Simulation summary

gray As (R-3m)
functional: PBE+D3
modulus of elasticity in shear (isotropic): 41.6 GPa
orientation-averaged Young's modulus: 100 GPa
isotropic Poisson ratio ν: 0.202
elastic constant C11: 150 GPa
elastic constant C12: 42.2 GPa
elastic constant C13: 29.6 GPa
measured: Young's modulus = 39 GPa, C11 = 123.6 GPa (295 K, quoted from Pace et al.), C12 = 30.3 GPa (single crystal, ultrasonic pulse echo), C13 = 64.3 GPa (trigonal, single crystal, 298 K)

CdNa2Ge2Se6 (Cc, no. 9)
functional: r2SCAN+D3
formation energy from the elements: -0.7 eV per atom

ZnTm2BaO5 (Pnma, no. 62)
functional: r2SCAN+D4
volume per atom: 13 Å^3/atom
measured: volume = 13.57 Å³/atom (diffraction)

fluorite-type cobalt disilicide (Fm-3m, no. 225)
functional: AM05
volume per atom: 12 Å^3/atom
measured: volume = 12.87 Å³/atom (diffraction)

LaSbS2Br2 (P21/c, no. 14)
functional: HSE06
formation energy from the elements: -1.5 eV per atom

rutile manganese(II) fluoride
functional: r2SCAN+U
spin magnetic moment μ_S on the manganese atom: 4.26 μB
measured: ordered moment = 4.98 μB (rutile, for Mn, extrapolated to 0 K)

pyrite iron(II) disulfide (Pa-3, no. 205)
functional: r2SCAN
net magnetic moment μ: 0.0 Bohr magnetons per atom

magnesium oxide, on the r2SCAN structure
functional: r2SCAN0
theoretical direct gap E_g^dir: 7.88 eV
measured: band gap = 7.8 eV (direct)

Cr3C2 (Pnma)
functional: optB86b-vdW
bulk modulus K: 333 GPa
measured: bulk modulus = 319 GPa (polycrystal, ultrasonic interferometry)

CoTiO3 (R-3)
functional: r2SCAN+D3
remark: with HSE06's ε∞
frequency of the highest optical mode at Γ with LO–TO splitting: 782 cm-1

Sn2SrSe4 (Fdd2, no. 43)
functional: r2SCAN+D3
remark: it relaxed far from the starting structure
a: 21.120 Å
length of lattice vector b: 21.066 Å
unit-cell parameter c: 15.118 Å
measured: a = 21.892, b = 21.893, c = 13.547 Å (293 K, diffraction, on the paper's own axes)

alpha-cadmium phosphide
functional: PBE+D3
a: 8.739 Å
unit-cell parameter c: 12.243 Å
measured: a = 8.764 Å (tetragonal)

kagome metal Bi5Ti3Cs
functional: optB86b-vdW
bulk modulus K: 31 GPa

copper metaborate (I-42d, no. 122)
functional: r2SCAN+rVV10
volume per atom: 9 Å^3/atom
measured: volume = 8.90 Å³/atom (diffraction)

cattierite (cobalt disulfide)
functional: r2SCAN+D4
net magnetic moment μ: 0.3 Bohr magnetons per atom
measured: saturation moment per atom = 0.3 μB (pyrite)

malayaite (SnCaSiO5)
functional: r2SCAN+rVV10
formation energy from the elements: -2.8 eV per atom